{"compound": "WAsBr", "space_group": "P63mc", "system": "sheet, 3 layers", "method": "r2SCAN+rVV10", "remark": "doubtful", "WF [eV]": 6.05}
{"compound": "Hf2ZrTa3N6", "space_group": "P-62m", "system": "(10-10) surface, 4.6 Å film", "method": "GGA-PBE", "WF [eV]": 3.92}
{"compound": "SrAlGe", "space_group": "P-6m2", "system": "(11-20) surface, 8.6 Å film", "method": "PBEsol+SOC", "WF [eV]": 3.72}
{"compound": "Sn₈PtPd (100)", "space_group": "C222, #21", "system": "slab thickness = 12.9 Å", "method": "GGA-PBE", "WF [eV]": 4.18}
{"compound": "GaZnNi₂ (110)", "space_group": "P4/mmm, #123", "system": "slab thickness = 10.1 Å", "method": "GGA-PBEsol", "WF [eV]": 4.85}
{"compound": "MnNb₂ (0001)", "space_group": "P3̄m1, #164", "system": "slab thickness = 5.7 Å", "method": "GGA-PBEsol", "remark": "doubtful", "WF [eV]": 3.01}
{"compound": "In", "system": "(111) film, about 9 Å thick, with Sn for the outermost In", "method": "GGA-PBE", "WF [eV]": 4.16}
{"compound": "PbMg (100)", "space_group": "C2/m, #12", "system": "slab thickness = 5.5 Å", "method": "LDA", "WF [eV]": 4.12}
{"compound": "Bi₃SbS₆", "system": "substitutional Sn impurity at the Bi site (SnBi) (site 2 of 3) in a sheet, 1/6 substitution", "method": "GGA-PBEsol", "remark": "doubtful", "WF [eV]": 5.48}
{"compound": "TaCr₃CN₃ (112̄0)", "space_group": "P3m1, #156", "system": "slab thickness = 6.9 Å", "method": "GGA-PBE", "remark": "doubtful", "WF [eV]": 3.86}
{"compound": "CoWP", "space_group": "Pnma", "system": "(001) surface, 6.7 Å film", "method": "vdW-DF", "WF [eV]": 4.07}
{"compound": "WGeSi", "system": "slab cut parallel to the (100) plane, roughly 8 angstroms thick", "method": "GGA-PBE", "WF [eV]": 4.83}
{"compound": "PbFI", "system": "substitutional Au impurity at the Pb site (AuPb) in a sheet, +1.5% in-plane biaxial strain, 1 in 8 substituted", "method": "HSE", "remark": "doubtful", "WF [eV]": 5.79}
{"compound": "PtZrS₂Te₂", "space_group": "Pm, #6", "system": "isolated sheet, 2-layer-thick film", "method": "r²SCAN", "remark": "doubtful", "WF [eV]": 4.44}
{"compound": "Ta₂HfSi₆ (001)", "space_group": "C222, #21", "system": "slab thickness = 19.9 Å", "method": "LDA", "WF [eV]": 4.41}
{"compound": "SnTiS₂Se₂", "space_group": "Pm, #6", "system": "isolated sheet, 4-layer-thick film", "method": "r2SCAN+D3(BJ)-ATM", "remark": "doubtful", "WF [eV]": 6.10}
{"compound": "MoSiO₄ (100)", "space_group": "Cmmm, #65", "system": "slab thickness = 12.7 Å", "method": "LDA", "WF [eV]": 6.12}
{"compound": "ZrHfSe₄ (112̄0)", "space_group": "R3̄m, #166", "system": "slab thickness = 9.9 Å", "method": "r²SCAN", "WF [eV]": 4.88}
{"compound": "SnNiLaH₂ (112̄0)", "space_group": "P6₃/mmc, #194", "system": "slab thickness = 8.9 Å", "method": "r²SCAN", "WF [eV]": 3.94}
{"compound": "Al₂CuCo (100)", "space_group": "Pmn2₁, #31", "system": "slab thickness = 8.3 Å", "method": "GGA-PBEsol", "WF [eV]": 4.66}
{"compound": "TiTaSi₄ (110)", "space_group": "F222, #22", "system": "slab thickness = 4.1 Å", "method": "GGA-PBE", "WF [eV]": 4.24}
{"compound": "SnPbS₂ (112̄0)", "space_group": "R3̄m, #166", "system": "slab thickness = 6.3 Å", "method": "LDA", "WF [eV]": 4.12, "measured": "Sn0.5Pb0.5S (alloy, orthorhombic layered (SnS type), Pnma): work function = 4.2 eV (film, (100) face, UPS)"}
{"compound": "C54 TiSi₂ (100)", "space_group": "Fddd, #70", "system": "slab thickness = 4.8 Å", "method": "GGA-PBE", "WF [eV]": 3.88, "measured": "TiSi2 (Fddd): work function = 3.95 eV"}
{"compound": "Ta3Nb2C5", "space_group": "Immm", "system": "(010) surface, 4.4 Å film", "method": "GGA-PBEsol", "WF [eV]": 3.42}
{"compound": "Pt₂Si (101)", "space_group": "I4/mmm, #139", "system": "slab thickness = 9.9 Å", "method": "GGA-PBE", "WF [eV]": 4.95, "measured": "Pt2Si (I4/mmm): work function = 5.17 eV (photoemission in ultrahigh vacuum)"}
{"compound": "ScGeBiTe₄", "space_group": "R3m, #160", "system": "isolated sheet, 2-layer-thick film", "method": "rev-vdW-DF2", "remark": "doubtful", "WF [eV]": 5.96}
{"compound": "Pt₂GeSi", "system": "slab cut parallel to the (100) plane, thickness ≈ 7 Å, indices referred to the ordered cell, Ta substituted for the outermost Ge", "method": "RPBE", "WF [eV]": 4.25}
{"compound": "2H-TaS₂", "system": "isolated sheet, 4-layer-thick film", "method": "r2SCAN+D3(BJ)", "WF [eV]": 6.11, "measured": "TaS2 (P63/mmc): work function = 5.6 eV"}
{"compound": "Bi-I (112̄0)", "system": "slab thickness = 9.2 Å", "method": "GGA-PBEsol", "WF [eV]": 3.89, "measured": "Bi (rhombohedral, R-3m): work function = 4.4 eV (photoelectric)"}
{"compound": "AlCuCo (110)", "space_group": "F4̄3m, #216", "system": "slab thickness = 5.8 Å", "method": "r²SCAN", "remark": "doubtful", "WF [eV]": 4.40}
{"compound": "Ti₂CN (112̄0)", "space_group": "R3̄m, #166", "system": "slab thickness = 6.0 Å", "method": "r²SCAN", "WF [eV]": 3.58}
{"compound": "RuMoSi (110)", "space_group": "F4̄3m, #216", "system": "slab thickness = 10.2 Å", "method": "LDA", "WF [eV]": 4.70}